Benchmark for Co3Si (P63/mmc)

Lattice constant a
- calculated, r²SCAN: 4.892 Å
- calculated, PBEsol: 4.89 Å
- experiment: 4.98 Å (powder)

Lattice constant c
- calculated, PBEsol: 3.903 Å
- calculated, r²SCAN: 3.909 Å
- experiment: 4.07 Å (powder)